DFT results

Crystal  Space group  Method  Volume [Å³ per atom]  experiment
Ba2H3I  P-3m1  r2SCAN meta-GGA  24  -
Na2BeF4  P2_1/c  r2SCAN meta-GGA  12  volume 12.51 Å³/atom (diffraction)
Sr2La2CoW2O12  R-3m  r²SCAN+U  13  -
NaZn2GaTe4  I-42m  r²SCAN+rVV10  31  -
MgMnF5  C2/c  r²SCAN+U  12  -
YFe2Si2  I4/mmm  r2SCAN meta-GGA  16  -
Gd2TiO5  Pnma  r²SCAN+U  14  -
Co2SiO4  Imma  r²SCAN+U  10  volume 9.87 Å³/atom (diffraction)
galena (PbS)  Fm-3m  r2SCAN meta-GGA  27  volume 26.15 Å³/atom (diffraction)
Cu2Cr3TiS8  R-3m  r2SCAN meta-GGA  17  -
PtCrSbO6  P42nm  r²SCAN+U  11  -
FeCoAs4  P2/m  r2SCAN meta-GGA  15  -